Computed values

1. Ag₆InAl in P4/mmm, Pb dopant on an Ag site (next to 8 Ag, 2 Al and 2 In), site fraction 1/24: r2SCAN+SOC (remark: doubtful: it includes the strain energy of another functional's geometry) energy of substitution 0.88 eV
2. Mg₂Cd₂Se₃Te in C2, Cl dopant on a Se site (site 2 of 2), site fraction 1/12: DFT-LDA (remark: doubtful: it includes the strain energy of another functional's geometry) energy of substitution 0.39 eV
3. VNi₂Al₃ in P4/mmm: LAK electronic density of states near the Fermi level (within about 0.4 eV) 0.479 states/eV per atom
4. NbW₄Mo₅ in P4/mmm, (101) facet, film 9.3 angstroms in thickness: DFT-LDA work function Φ 4.19 eV
5. YCo₂Ge₂ in P4/nmm, (100) facet, film 4.0 angstroms in thickness: PBEsol+DMFT largest persistent d-electron local moment in the paramagnet 0.335 μB, largest instantaneous d-shell magnetic moment 1.469 μB, m*/m_band 1.468
6. YAg₆Al₄ in P6̄m2, In dopant on an Ag site (11-fold site), site fraction 1/18: DFT (r2SCAN) energy of substitution 0.21 eV
7. distrontium stannate (Sr₂SnO₄) in P4₂/ncm, Zr dopant on a Sn site, site fraction 1/4: hybrid DFT (HSE06) calculated widest band gap in the vicinity of the Fermi level 4.788 eV, calculated gap between the highest occupied and lowest unoccupied levels 4.788 eV [measured: undoped Sr2SnO4 (Cmce): optical gap 4.6 eV (roughly, at an unstated temperature, by optical absorption)]
8. wolfram (W) in Pm3̄n, substitutional Sn (14-fold site), site fraction 1/32: r2SCAN+SOC (remark: doubtful: it includes the strain energy of another functional's geometry) energy of substitution 1.99 eV
9. SrPdRuGe₂ in I4̄m2: hybrid DFT (HSE06) (remark: doubtful: it includes the strain energy of another functional's geometry) E_form -0.70 eV atom⁻¹
10. Mn2PtNi9 in Cmmm, neutral Pt-on-Ni antisite (site 4 of 4), 24-atom cell: hybrid DFT (HSE06) electronic density of states near the Fermi level (within about 0.4 eV) 0.285 states/eV per atom, spin polarization around the Fermi energy -27.26 %, total spin moment ms of the cell 31.62 μB, largest local spin magnetic moment μ_spin 3.944 μB
11. Hf₅Nb₃CN₇ in Pm, neutral vacant Nb site (site 3 of 3), 32-atom supercell, referenced to the pure elements: PET-MAD-S 1.6 (machine-learned potential) energy of formation 0.51 eV
12. Fe5Pt2PdNi2 in Pmmm: PET-OMat-S (machine-learned potential) volume 12.5 A^3/atom
13. MgCdHg₃S₅ in R3m, (112̄0) facet, film 8.3 angstroms in thickness: DFT (PBEsol) γ_surf 0.34 J/m²
14. LaAuSi in P63mc: DFT (PBEsol) electronic density of states near the Fermi level (within about 0.4 eV) 0.565 states/eV per atom
15. BaCuTeO₆ in P312, (112̄0) facet, film 7.7 angstroms in thickness: DFT (r2SCAN) γ_surf 0.97 J/m²
16. Zn₂Ge₃O₈ in C2/m, (100) facet, film 4.8 angstroms in thickness: DFT (r2SCAN) calculated minimum direct band gap 3.529 eV
17. BaMgCu in P6̄2m: PET-OMAD-S (machine-learned potential) E_form 0.02 eV atom⁻¹
18. WSnS₄ in Cm, Nb dopant on a W site, site fraction 1/6: r2SCAN+rVV10 lattice parameter a 12.12 Å, lattice constant b 3.385 Å, unit cell dimension c 6.245 Å, mean dopant-site bond length (CN = 6) 2.495 Å, relative change in volume per atom 0.475 %
19. CdSn5Te2S4 in C2/m: DFT (r2SCAN) volume 26.6 A^3/atom
20. Zn₃Cd₂S₄Se in P1: DFT (PBEsol) electron effective mass m* 0.13 mₑ
21. Nb2V3Ru in Cmmm: DFT-LDA electronic density of states near the Fermi level (within about 0.4 eV) 0.979 states/eV per atom
22. Ti₂Co₂Cu in P4/mbm: DFT (r2SCAN) electronic density of states near the Fermi level (within about 0.2 eV) 0.756 states/eV per atom
23. MgY₄In₃, film, in (100) orientation,, film thickness ~10 Å, {110}-oriented with respect to the parent cubic axes, Ga in place of the outermost In: DFT (r2SCAN) work function Φ 3.58 eV
24. In2S3, As substituting for S (site 3 of 3) in a sheet, 1 in 12: vdW-DF2 total spin moment ms of the cell 1 μB, largest local spin magnetic moment μ_spin 0.361 μB